Computed values

formula  symmetry  system  method  remark  result  observed
clean NiSi(010) (Pnma setting, b the shortest axis)  -  F atom (in CF2; bonded to C; one of 2 alike) of reacted CF3 (split into CF2 (on Si) and F (on Si)), surface coverage 0.89 nm⁻²  PBEsol ΔSCF on r2SCAN+rVV10 geometries  not checked against measurements; the thin slab distorts; the surface is metastable, as it has a lower form; other products may be lower  F 1s core-electron binding energy shift (ΔCEBE) relative to F bound to H in an isolated HF molecule once the adsorbate-free substrate's work function is added -3.61 eV  -
amorphous InGaZnO4 with a low mass density of 5.24 g cm⁻³  -  Ga atom (neighbours O at 1.82, 1.84, 1.87 and 1.88 Å; nearest metal Ga at 3.08 Å; 4.75 Å from the defect) at an O vacancy (charge +1; the missing O was bonded to 1 Ga and 2 Zn; nearest metals Ga at 1.9 Å, Zn at 2.3 Å, Zn at 2.3 Å, Zn at 3.1 Å and In at 3.7 Å)  DFT-r2SCAN  a learned potential made the glass; this form is never the stable one in HSE06  spin-up minus spin-down s-electron count in the atomic PAW sphere 0.006 electrons; l = 1 projected spin population in the atom's PAW augmentation sphere 0.006 electrons; d-projected spin population within the atomic PAW sphere 0.001 electrons  -
cubic nickel disilicide  Fm-3m  O interstitial  RPBE  not checked against measurements; the real crystal may never be dilute in its defects  formation energy above that of the most favorable O site, at the Ni-rich extreme where the formation energy of a native defect falls to zero 0.00 eV; formation energy above that of the most favorable O site, at the Si-rich extreme where the formation energy of a native defect falls to zero 0.92 eV; defect formation energy relative to the lowest-energy O site, with chemical potentials halfway between their extremes 0.26 eV  -
gaseous SiF3(NHtBu)  -  name: (tert-butylamino)trifluorosilane  ωB97M-V//ωB97X-D3(BJ)  not checked against measurements  ionization energy without geometry relaxation 9.83 eV; adiabatic ionization energy 9.22 eV  -
Ru(0001)-(2×2) with 0.25 ML of O in hcp sites  -  N atom (bonded to 2 H and C, and to Ru of the surface; donating an H bond to O) of intact adsorbed BuNH2, surface coverage 0.99 nm⁻²  r2SCAN+rVV10  -  nitrogen–hydrogen bond length 1.02 Å; nitrogen–carbon bond length 1.49 Å; d(N–Ru_surf) 2.22 Å; H···acceptor distance of the hydrogen bond donated to O 2.26 Å; vertical position with respect to the top non-H surface atom prior to adsorption 1.0 Å  -
polar orthorhombic (Pca21) ZrO2 with Mg on 3.12% of the cation sites and compensating vacancies on 1.56% of the O sites  -  clamped to the polar phase's (111) plane at +3% biaxial strain, in its own lowest orientation, one quasi-random Zr31MgO63 cell  r2SCAN+rVV10  the best-oriented polar phase is strongly distorted  cell volume per cation 34.94 Å³; mean of the two in-plane normal stresses (positive in tension) 7.8 GPa  -
amorphous Si3N4 with 4.3 NH2 and 4.3 NH per nm²  -  reaction C2H3O2* + H* → AcOH at a full inhibitor layer of acetic acid (bound by AcOH + NH2* → C2H3O2* + NH3; 4.3 per nm²), 1.16 nm² cell  transition-state theory on HSE06-D3(BJ)//r2SCAN+rVV10  r2SCAN+rVV10 missed its lab check on layers' densities and losses; its edge-sharing tetrahedra may be unusually reactive; one patch of a glass that a learned potential made; the slab has a lower form  Ea for desorption of the gaseous product (Arrhenius, 250 °C) 2.12 eV; log10[k_des(product) (s⁻¹)] at 250 °C -2.1  -
otherwise H-covered Si0.5Ge0.5(001)-2×1, strained to the lattice of Si (−2.0%)  -  reaction Cl* + H* → HCl(g) (recombinative desorption) at the two atoms of one dimer (Ge-Cl and Ge-H), 2.36 nm² cell  RPBE//r2SCAN+rVV10  r2SCAN+rVV10 missed its lab check on barriers; one random arrangement of the alloy  E_act 1.55 eV; reverse activation barrier measured from the adsorbed final state 0.09 eV; max(Ej − Ei) over all states i and later states j of the reaction path, including the desorbed state 1.55 eV  -
Σ73 (11 -3 4)[11-2] symmetric tilt grain boundary in bcc Ta  -  -  DFT-PBEsol  not checked against measurements; a lower structure may exist; may depend on the cell's size  work of separation (W_sep) 4.57 J m-2  -
three-coordinated Si defect (2 × Si, 1 × O neighbors) near the interface of Si(001) with a SiO2/HfO2 stack, SiO2 next to the Si  -  0.6 Å into the Si from interface 1, the upper (001) face of Si against SiO2, total charge 0, reaction: Si-H + NH3 → Si-NH2 + H2  RPBE  one path at one site in one model; an end point may not be fully relaxed; not checked against measurements  forward energy barrier 1.12 eV; activation energy of the reverse reaction 1.20 eV; ΔE = E_final − E_initial -0.08 eV  -
gaseous CoCl(OH)⁻  -  triplet, anion of: chloro(hydroxo)cobalt  ωB97X-D3(BJ)  -  charge on the Co atom from Hirshfeld population analysis (HPA) -0.12 e; charge on the Cl atom from Hirshfeld population analysis (HPA) -0.47 e; sum of Hirshfeld atomic charges over the OH ligand -0.41 e; Co Hirshfeld spin population 1.92; Cl Hirshfeld spin population 0.04; Hirshfeld spin density on the hydroxide ligand 0.04  -
the gas-phase reaction Si(NEt2)(OMe)3 → SiH(OMe)3 + EtN=CHMe  -  -  transition-state theory on CCSD(T)//PBE0-D3(BJ)  not checked against measurements  log10 of the HPL rate constant k∞ in s⁻¹ at 200 °C -21.9; log10 of the HPL rate constant k∞ in s⁻¹ at 300 °C -15.8; log10 of the HPL rate constant k∞ in s⁻¹ at 400 °C -11.5  -
hydroxylated (-111) surface of monoclinic HfO2 with 2.3 terminal and 2.3 bridging OH groups per nm²  -  C atom (bonded to 3 H and C) of intact adsorbed Si(nPr)(OMe)3, surface coverage 0.76 nm⁻²  PBEsol ΔSCF on r2SCAN+rVV10 geometries  not checked against measurements  core-level C 1s binding-energy shift (relative to C bonded to 3 H and C in gaseous Si(nPr)(OMe)3) -0.66 eV  -
H/Si(110) at a coverage of one H on every top-layer Si atom  -  etch step (*Si)(*SiH)2SiH + H2O(g) → (*SiH)2SiH(OH) + *SiH (H2O breaking the Si-Si back bond), simulation box with 1.25 nm² in-plane area  transition-state theory on RPBE//r2SCAN+rVV10  r2SCAN+rVV10 missed its lab check on barriers  log10 of the rate of passage through the TS in s⁻¹ per free site from the gas-phase reactant at 1 Torr and 25 °C -27.4; log10 of the rate of passage through the TS in s⁻¹ per free site from the gas-phase reactant at 1 Torr and 250 °C -14.6; log10 of the rate of passage through the TS in s⁻¹ per free site from the gas-phase reactant at 1 Torr and 600 °C -7.6  -
solid Al2(C7H13N2)2(Me)4 (C7H13N2 has SMILES CC(C)[N-]C1=NCCC1)  -  P21/c molecular crystal with 2 formula units in the primitive unit cell  rev-vdW-DF2  -  ⟨Al–N⟩ 1.942 Å; ⟨Al–C⟩ 1.995 Å; shortest intermolecular carbon–hydrogen contact distance 2.81 Å; shortest nonbonded H...H distance between molecules 2.34 Å; shortest nonbonded C...C distance between molecules 3.65 Å; shortest intermolecular aluminum–carbon contact distance 4.36 Å  -
gas-phase dissociative electron attachment e⁻ + AlH(NHtBu) → AlH⁻ + NHtBu  -  -  ωB97M-V//ωB97X-D3(BJ)  not checked against measurements  thermodynamic threshold (T = 0 K) 2.59 eV  -
amorphous H12Si108 (a-Si:H, 10 at.% H)  -  one CO molecule, solute at rest in its lowest-energy site in one amorphous cell, centred 2.21 Å from the nearest atom of the solute-free host, minimum solute–host separation r(C–H) = 2.39 Å  r2SCAN+rVV10  a learned potential made the glass; for the intact gas, which may also react with the glass  overall charge on the molecule by Bader partitioning -0.11 e; molecular bond length 1.143 Å; max. atomic displ. (host atoms) 0.26 Å; distortion energy of the glass matrix 0.08 eV  -
one O2 molecule on free-standing monolayer 1H-MoS2 with one S vacancy in the upper face  -  -  rev-vdW-DF2 on r2SCAN+rVV10 geometries  r2SCAN+rVV10 missed its lab check on the few such cases measured; bonds of the sheet break open; one such state, which may not be the lowest  energy relative to the free gas (dissociated and chemisorbed) -3.60 eV  -
reaction Co(tmeda)* → Co(CH3N(CH3)CH2CHN(CH3)CH3)* + H* on Si-terminated CoSi2(111)  -  tmeda: tetramethylethylenediamine  optB88-vdW//rev-vdW-DF2  this method puts whole depositions too far uphill  ΔEr (each adsorbed species calculated separately) 0.00 eV  -
orthorhombic iridium monosilicide  Pnma  -  DFT-r2SCAN  -  lattice constant a 5.548 Å; b-axis length 3.262 Å; c 6.273 Å  a = 5.558, b = 3.211, c = 6.273 Å (diffraction, on the paper's own axes)
AlN (wurtzite), B content 16.7% of all cation sites, adjacent basal planes filled in turn by B  -  Al40B8N48 cell at its equilibrium lattice parameters  DFT (LDA)  not checked against measurements  a 3.060 Å; lattice parameter c 4.794 Å  -
overlayer of AlCl on Al-terminated Al3Ti(110)  -  slab area 1.4 × 10⁻¹⁴ cm² per cell  rev-vdW-DF2  not checked against measurements  adsorption energy per adsorbate averaged over the adlayer, 0.7 per square nanometre, negative if bound -2.07 eV; adsorption energy per adsorbate averaged over the adlayer, 2.9 per square nanometre, negative if bound -2.03 eV; adsorption energy per adsorbate averaged over the adlayer, 5.7 per square nanometre, negative if bound -1.99 eV; adsorption energy per adsorbate averaged over the adlayer, 7.1 per square nanometre, negative if bound -1.97 eV; adsorption energy per adsorbate averaged over the adlayer, 10.0 per square nanometre, negative if bound -1.80 eV  -
isolated Na⁰–Ti⁰ atom pair  -  lowest electronic state obtained, classical binary collision, repulsive part of the potential only, energy in the centre-of-mass frame  scalar-relativistic PBE0  not checked against measurements  σm at 100 eV 2.88 Å²; σm at 300 eV 1.49 Å²; σm at 1000 eV 0.689 Å²; σm at 3000 eV 0.299 Å²  -
gaseous OsF4  -  name: osmium tetrafluoride  ωB97M-V without VV10//ωB97X-D3(BJ)  a ground state's spin is unsure  molecular dipole moment 0.00 D  -
isolated B⁰–Ne⁰ atom pair  -  most stable electronic state found, E = 0 for the dissociated atoms  scalar-relativistic ωB97M-V  not checked against measurements  pair potential V(r) at r = 0.05 Å 10372.0 eV; pair potential V(r) at r = 0.07 Å 6650.6 eV; pair potential V(r) at r = 0.1 Å 3994.3 eV; pair potential V(r) at r = 0.125 Å 2816.6 eV; pair potential V(r) at r = 0.15 Å 2071.1 eV; pair potential V(r) at r = 0.2 Å 1224.1 eV  -
α-Ga2O3  R-3c  Sc on Ga's site  r2SCAN with HSE06 band edges  -  only stable charge state 0.00 e  -
Gd-doped wurtzite Al0.83Sc0.17N with Gd on 2.08% of cation sites  -  0 GPa, Al39Sc8GdN48 quasirandom supercell, single configuration, one polar domain  DFT (LDA)  the same calculation in r2SCAN+rVV10 missed its lab check  piezoelectric charge constant d33 13.1 pm/V; piezoelectric charge constant d31 -5.1 pm/V; piezoelectric charge constant d15 -3.5 pm/V; film piezoelectric modulus d33,f under substrate clamping, along c 8.01 pm/V  -
CH3-capped (101) facet of SiO2 in the α-cristobalite phase with 4.9 Si–CH3 bonds per nm²  -  Cl atom (bonded to C of the surface) of reacted Cl2 (split into CH3Cl (with CH3 from the slab, with no bond to the surface) and Cl (on Si)), surface coverage 0.61 nm⁻²  HSE06 ΔSCF on r2SCAN+rVV10 geometries  its lab check passed, but had no case like this; other products may be lower  Cl 2p3/2 core ionization energy (relative to the vacuum level of the surface with no adsorbate, calibrated using one experimental peak) 205.10 eV  -
the gas-phase dissociation ZrH4⁺ (rearranged) → ZrH3 + H⁺  -  -  ωB97M-V//ωB97X-D3(BJ)  not checked against measurements  0 K dissociation energy 8.28 eV  -
gaseous SO2⁻  -  doublet, anion of: sulfur dioxide  ωB97X-D3(BJ)  -  charge on the S atom from Hirshfeld population analysis (HPA) -0.03 e; Hirshfeld atomic charge of each O -0.49 e; S Hirshfeld spin population 0.55; Hirshfeld spin population ρ_spin of each O 0.22  -
gas-phase dissociative electron attachment e⁻ + GeMe3(OCH2CF3) → GeMe3 + OCH2CF3⁻  -  -  ωB97M-V//ωB97X-D3(BJ)  not checked against measurements  thermodynamic threshold (T = 0 K) 1.71 eV  -
SiF4 on Ge(100)-(2×1) with each dimer atom capped by a single Cl  -  not dissociated, surface concentration 0.78E14 cm-2  ωB97M-V//r2SCAN+rVV10  not checked against measurements  energy of adsorption, negative when adsorption is favorable -0.23 eV  -